DFT results

DFT (LDA) gives the (11-20) surface of Mo2Ru3Ni (P-6m2) (5.4 Å film) a magnetic moment per atom of 0.00 μ_B/atom.

DFT-HSE06 predicts that ScVO3(11-20) (R-3, no. 148) (t_film = 10.3 Å) has a magnetic moment per atom of 0.40 μ_B/atom.

r²SCAN+rVV10 gives SrCrMn2F8(100) (Cmmm, no. 65) (t_film = 3.5 Å) (remark: not the ground state) a magnetic moment per atom of 1.13 μ_B/atom.

DFT-r2SCAN gives NbFeIrAl(110) (F-43m, no. 216) (t_film = 6.4 Å) a magnetic moment per atom of 0.43 μ_B/atom.

DFT-PBEsol gives perovskite SmRhO3 a magnetic moment per atom of 1.00 μ_B/atom.

DFT-HSE06 gives the (010) surface of CrPdAs (Pnma) (3.8 Å film) a magnetic moment per atom of 1.31 μ_B/atom.

When PuSi (Pnma) is measured, the saturation moment per atom is 0.165 μB (saturation magnetisation). DFT-r2SCAN predicts that PuSi (Pnma, no. 62) has a magnetic moment per atom of 2.91 μ_B/atom.

MS0 predicts that Fe6MnCo2 (R-3) has a magnetic moment per atom of 2.14 μ_B/atom.

DFT-PBEsol gives MnFePtNi3(110) (P4mm, no. 99) (t_film = 3.7 Å) a magnetic moment per atom of 1.58 μ_B/atom.

DFT-PBEsol gives M'-type GdTaO4(010) (t_film = 5.5 Å) a magnetic moment per atom of 1.17 μ_B/atom.

DFT-HSE06 gives RuTlTeO6(11-20) (P312, no. 149) (t_film = 10.5 Å) a magnetic moment per atom of 0.00 μ_B/atom.

DFT-HSE06 gives CoPdNi2 (P-6m2) a magnetic moment per atom of 0.96 μ_B/atom.

DFT-PBEsol gives Fe5Ir(010) (Cmmm, no. 65) (t_film = 17.3 Å) a magnetic moment per atom of 2.25 μ_B/atom.

HSEsol gives a two-dimensional (2D) nanosheet of Nb3ReSe8 (Cm, no. 8) (N = 2 layers) a magnetic moment per atom of 0.16 μ_B/atom.

WC gives SrVCoP2 (I-4m2, no. 119) a magnetic moment per atom of 0.13 μ_B/atom.

BEEF-vdW predicts that VNiSi(010) (Pnma, no. 62) (t_film = 5.3 Å) (remark: doubtful) has a magnetic moment per atom of 0.26 μ_B/atom.